DFT results

We ran hybrid DFT (HSE06) on PbSi3Ge4 [R3m, #160] (-1.5% (0001) biaxial strain) and found that its calculated energy gap is 0.0 eV.
When Cu3AsS4 [P-43m, #215] (-1% uniaxial strain parallel to [110]) is calculated with HISS (remark: doubtful), the calculated energy gap is 0.9 eV. In experiments on unstrained Cu3AsS4 (Pmn21), the band gap is 1.36 eV.
When the nickel zinc silicide Ni3ZnSi2 [P6/mmm, #191] is calculated with MACE-MPA-0 (machine-learned potential), the incompressibility is 153 GPa.
When the lead mercury tin sulfide PbHgSnS3 [P3m1, #156] is calculated with DFT (PBEsol), the mean atomic volume is 23 Å³ per atom.
We ran DFT (PBEsol) on Ti2PtAl3 intermetallic [R-3m, #166] and found that its single-crystal elastic constant C33 is 309.9 GPa, its single-crystal elastic constant C44 is 96.68 GPa, its ν_VRH is 0.234, its polycrystalline longitudinal sound velocity is 6.426 km/s, its transverse wave speed cT in a polycrystalline solid is 3.787 km/s and its Debye temperature from elastic constants is 502.0 K.
We ran PET-OMat-S+D3(BJ) (machine-learned potential) on NaSbTe2 [P4mm, #99] and found that its mean atomic volume is 30 Å³ per atom.
When the cadmium zinc selenide CdZn4Se5 [R3m, #160] (-2.25% (0001) biaxial strain) is calculated with Stillinger-Weber (force field), the mean atomic volume is 23 Å³ per atom.
We ran DFT (r2SCAN) on the cadmium tantalum niobium nitride Cd4TaNbN6 [C2, #5] and found that its E_form is -0.3 eV/atom.
When the magnesium yttrium bismuth oxide Mg2YBiO6 [R3, #146] is calculated with r²SCAN+rVV10, the calculated energy gap is 2.4 eV.
We ran PET-OMAD-S (machine-learned potential) on zinc-blende AlP [F-43m] and found that its lattice thermal conductivity (κxx + κyy + κzz)/3 at room temperature is 83.30 W/(m·K) and its average lattice thermal conductivity of the isotopically pure crystal at room temperature is 83.30 W/(m·K). In experiments on AlP (F-43m), the thermal conductivity is 92 W/(m K) (cubic).
When the calcium palladium oxide CaPdO3 [P6322, #182] is calculated with DD-PBE0, the calculated energy gap is 3.6 eV.
We ran DFT (PBEsol) on Ca4Pd intermetallic [Pm-3m, #221] and found that its mean atomic volume is 35 Å³ per atom.
We ran optB88-vdW on MgPd2O3 [Immm] and found that its density of states N(E) averaged over approximately EF ± 0.4 eV is 0.481 states/eV per atom.
When CoSi (cobalt monosilicide) [Immm, #71] ([010], [001] shear strain component = +2.25%) is calculated with GFN1-xTB (tight binding) (remark: without LO-TO splitting), the highest phonon wavenumber at q = 0 (without LO–TO splitting) is 483 cm⁻¹. Experimentally, unstrained CoSi (B20 cubic, P213) has a highest zone-centre phonon of 423.4 cm⁻¹ (single crystal, 40 K, inelastic neutron scattering).
We ran r²SCAN+SOC on HfVGa intermetallic [Imma, #74] and found that its density of states N(E) averaged over approximately EF ± 0.2 eV is 0.921 states/eV per atom.
We ran DFT-LDA on YPt2B2C (yttrium platinum borocarbide) [I4/mmm, #139] (remark: doubtful: it includes the strain energy of another functional's geometry) and found that its E_form is -0.7 eV/atom.
When the sodium lithium niobium sulfide NaLiNb2S4 [P-3m1, #164] is calculated with hybrid DFT (HSE06), the mean atomic volume is 17 Å³ per atom.
When WMo3Se7Te [P3m1] (at 4.5 GPa) is calculated with HSE06+D3(BJ), the mean atomic volume is 18 Å³ per atom.
We ran DFT (PBEsol) on Ba2GaAl [R3m] (+4.5% biaxial strain in the (0001) plane, other dimensions held) (remark: without LO-TO splitting) and found that its highest phonon wavenumber at q = 0 (without LO–TO splitting) is 257 cm⁻¹.
When Hf2VPd2 intermetallic [I4/mmm, #139] is calculated with PBEsol+DMFT, the maximum long-time d-shell magnetic moment in the paramagnetic phase is 2.584 μB and the maximum equal-time d-shell moment is 2.925 μB.
When Ba2AlNbO6 (barium aluminum niobate) [P4/mmm, #123] is calculated with M05-2X, the calculated energy gap is 5.0 eV.
When the scandium aluminum nitride ScAl4N5 [I-4m2, #119] (-0.75% uniaxial strain parallel to [100]) is calculated with DFT (PBEsol), the E_strained − E_unstrained is 0.554 meV atom⁻¹ and the σ (uniaxial, tension positive) is -2.034 GPa.
When the hafnium molybdenum carbide Hf2MoC3 [C2/m, #12] is calculated with DFT (r2SCAN), the unit-cell edge length a is 5.561 angstrom, the cell parameter along the b axis is 3.212 angstrom, the c lattice constant is 7.839 angstrom, the mass per unit volume is 11.60 g cm⁻³, the average nearest-neighbour interatomic distance is 2.256 angstrom and the average nearest-neighbor distance around Mo (CN = 6) is 2.223 angstrom.
We ran DFT (PBEsol) on Cs2AgF5 [P4/mmm] (remark: doubtful: it relaxed to a cell whose proportions differ from the given one's by over 8%) and found that its single-crystal elastic constant C44 is 8.39 GPa, its ν_VRH is 0.312, its polycrystalline longitudinal sound velocity is 2.579 km/s, its transverse wave speed cT in a polycrystalline solid is 1.349 km/s and its Debye temperature from elastic constants is 160.3 K.
When CGe2Si5 [P3m1, #156] ([11-20], [1-100] shear strain component = +1.5%) is calculated with MACE-MPA-0 (machine-learned potential), the E_strained − E_unstrained is 0.494 meV atom⁻¹ and the shear stress is 0.562 GPa.
When Mg6TeS5 [Cm, #8] is calculated with PET-OMat-S+D3(BJ) (machine-learned potential), the mean atomic volume is 24 Å³ per atom.
We ran HSE06+D3(BJ) on dehydroxylated pyrophyllite (Al2Si4O11) and found that its calculated energy gap is 6.2 eV.
When the barium titanium arsenide BaTiAs2 [P63/mmc, #194] (+1.2% (0001) biaxial strain) is calculated with TM, the mean atomic volume is 24 Å³ per atom.
When PtCuAgZn [P4mm] is calculated with DFT (PBEsol), the E_form is -0.2 eV/atom.
We ran SG4 on the zirconium titanium silicide ZrTiSi2 [Amm2, #38] and found that its E_form is -1.0 eV/atom.
We ran hybrid DFT (HSE06) on ScTaO4 (scandium orthotantalate) [C2/c, #15] and found that its calculated energy gap is 5.4 eV.
We ran DFT (r2SCAN) on Be4SiGe [R-3m, #166] and found that its density of states N(E) averaged over approximately EF ± 0.2 eV is 0.106 states/eV per atom.